Task: estimate the PBE result for Mg4 O9 V2 (P-3c1, #165) (remark: without LO-TO splitting).
Answer: highest optical phonon frequency at Γ 770 cm^-1

Q: What does PET-OMat-S+D3(BJ) (machine-learned potential) give for Hf1 S1 Se3 Sn1 (P3m1, #156) (at 4.5 GPa) (remark: without LO-TO splitting)?
A: The highest optical phonon frequency at Γ is 338 cm^-1.

Task: estimate the LDA result for Ge1 Si3 (P2/m, #10) (-2.4% biaxial strain in the (100) plane) (remark: without LO-TO splitting).
Answer: highest optical phonon frequency at Γ 512 cm^-1
In experiments on Si0.75Ge0.25 (diamond-type random alloy, Fd-3m), the highest zone-centre phonon is 502 cm⁻¹ (film, 300 K, Raman scattering).

Q: What does PBE+rVV10L give for N1 Ti1 (Fm-3m, #225) (on the lattice of HfN) (remark: without LO-TO splitting)?
A: The highest optical phonon frequency at Γ is 305 cm^-1.

Task: estimate the PBE result for Ge1 O6 Si2 (C2, #5) (remark: without LO-TO splitting).
Answer: highest optical phonon frequency at Γ 1084 cm^-1

Q: What does PBEsol give for As4 Ga1 Sc3 (P3m1, #156) (remark: without LO-TO splitting)?
A: The highest optical phonon frequency at Γ is 273 cm^-1.

Task: estimate the PET-OMat-S (machine-learned potential) result for As1 Ga3 P1 Sb1 (Imm2, #44) (remark: without LO-TO splitting).
Answer: highest optical phonon frequency at Γ 315 cm^-1

Task: estimate the PBE result for Pd1 Te2 (P-3m1, #164) (+1.2% biaxial strain in the (0001) plane) (remark: without LO-TO splitting).
Answer: highest optical phonon frequency at Γ 174 cm^-1